MgNi3Pd4 (space group P4/mmm, #123) by DFT-r2SCAN -> calculated density 9.67 g/cm³, decomposition energy (negative if stable) 45 meV/atom, DOS(E_F) 0.89 per eV per atom
Si3B22C4 (space group Cm, #8) by diffusion Monte Carlo on cohesion (with LDA's fixed nodes, against r2SCAN) -> change in cohesive energy on going from DFT to diffusion QMC -0.15 eV atom⁻¹
Cs2ErInBr6 (space group P2_1/c, #14) by HSEsol -> ΔH_f -1.8 eV atom⁻¹
YCoSi2 (space group R-3m, #166) by DFT-r2SCAN -> total magnetic moment per atom 0.0 Bohr magnetons per atom
Mg3Ni2Mn3O8 (space group C222, #21), (100) surface by r2SCAN+U -> γ_surf 1.0 J/m^2
Ge3Ir2Te3 (space group R-3, #148) by r2SCAN+rVV10 -> total magnetic moment per atom 0.0 Bohr magnetons per atom
Ca2VO4F (space group C2/c, #15) by DFT-r2SCAN -> volume 14 Å³/atom
Y2Zr2O7 (space group P1), (10-1) surface by DFT-r2SCAN -> γ_surf 1.3 J/m^2
Ga7C (space group P-1, #2) by DFT-r2SCAN -> calculated density 5.57 g/cm³, decomposition energy (negative if stable) 39 meV/atom, energy of cohesion 3.40 eV atom⁻¹, DOS(E_F) 0.16 per eV per atom
RbMnAs (space group P4/nmm, #129) by r2SCAN+rVV10 -> volume 26 Å³/atom; vs expt.: volume = 26.02 Å³/atom (diffraction)
W2SiO6 (space group C2/m, #12) by r2SCAN+rVV10 -> ΔH_f -2.4 eV atom⁻¹
CdZnSnSb2Te (space group P3m1), (01-12) surface by r2SCAN+rVV10 -> γ_surf 0.5 J/m^2